First-principles data

r²SCAN+rVV10 run on Ta₃Te₅ (space group C2/m) finished: volume = 26.5 Å³ per atom
r²SCAN run on BaSnNbN₃ (space group P4/nmm) finished: volume = 17.3 Å³ per atom
r²SCAN+rVV10 run on Y2Cu3As4 (space group Cmcm) finished: volume = 17.7 Å³ per atom
r²SCAN+rVV10 run on VBSeS₃ (space group C2/m) finished: volume = 18.5 Å³ per atom
r²SCAN run on KMnCoGa₂P (space group P4/nmm) finished: volume = 20.6 Å³ per atom
r²SCAN run on BaCr₂Te₄ (space group P1̄) finished: volume = 32.8 Å³ per atom
r²SCAN run on Mn₂Ir (space group I4₁/amd) finished: volume = 13.8 Å³ per atom
r²SCAN run on LiNd₂OsO₆ (space group P2₁/c) finished: volume = 12.1 Å³ per atom
r²SCAN+rVV10 run on NdFeTe3 (space group P4/nmm) finished: volume = 28.8 Å³ per atom
r²SCAN run on AgRuTaO₅ (space group P2₁/c) finished: volume = 11.9 Å³ per atom
r²SCAN run on CuAl₃O₆ (space group Pna2₁) finished: volume = 9.2 Å³ per atom
r²SCAN run on β-niobium oxyphosphate (space group Pnma) finished: volume = 14.6 Å³ per atom [measured: volume 14.25 Å³/atom (diffraction)]